Ba2Sr2Mn2TaSbO11F [No. 80]; HSE; calculated bandgap energy 1.54 eV
Ag2MgI4 [No. 121]; HSE; calculated bandgap energy 3.44 eV
chalcopyrite CuBS2; r²SCAN; calculated bandgap energy 1.95 eV; vs measured: optical gap 3.61 eV (at an unstated temperature, by diffuse reflectance, on a powder)
Ba3Zr2S7 [P42/mnm]; DD-r2SCANH with spin-orbit coupling; calculated bandgap energy 1.88 eV; vs measured: band gap 1.28 eV (single crystal, 295 K, photoluminescence peak)
KPbP [No. 186]; HSE06 with spin-orbit coupling; calculated bandgap energy 0.78 eV
Be2AlO2N [No. 160]; r²SCAN; calculated bandgap energy 6.07 eV
KSr3RuO6 [No. 167]; HSE; calculated bandgap energy 2.85 eV
Cs2KNbSe4 [No. 19]; HSEsol; calculated bandgap energy 2.87 eV
CuFeO(OH)2F [No. 11]; r2SCAN+U+rVV10; calculated bandgap energy 1.35 eV
Rh2GeS5 [No. 2]; r2SCAN+rVV10; calculated bandgap energy 0.51 eV
VTlH [P-1]; r²SCAN; calculated bandgap energy 0.00 eV
AcBiOF4 [No. 156]; HSE; calculated bandgap energy 6.46 eV
scrutinyite (PbO2); r²SCAN; calculated bandgap energy 0.00 eV; vs measured: PbO2 (β, P42/mnm): optical gap 1.7 eV
Sc2Ta3Ir5 [No. 10]; r²SCAN; calculated bandgap energy 0.00 eV
Ba3Sm4O9 [C2/m]; r2SCANh (remark: 4f levels left out); calculated bandgap energy 3.80 eV
Ti3VN4 [No. 221]; r²SCAN; calculated bandgap energy 0.00 eV
AgGa4P3Se2 [No. 160]; r2SCAN+rVV10; calculated bandgap energy 0.00 eV
Au2GeSiP2 [No. 1]; HSE; calculated bandgap energy 0.76 eV
ScGaO2 [No. 2]; r²SCAN; calculated bandgap energy 0.00 eV
Al3VO7 [No. 146]; r²SCAN; calculated bandgap energy 2.70 eV
AlSi6 [No. 166]; r²SCAN; calculated bandgap energy 0.00 eV
LiAgBeAl2S5 [No. 4]; r2SCANh; calculated bandgap energy 4.15 eV
Sc5Ni2Sb [No. 140]; GGA-PBEsol; calculated bandgap energy 0.00 eV
Li4Hg2O3 [No. 12]; HSE; calculated bandgap energy 1.41 eV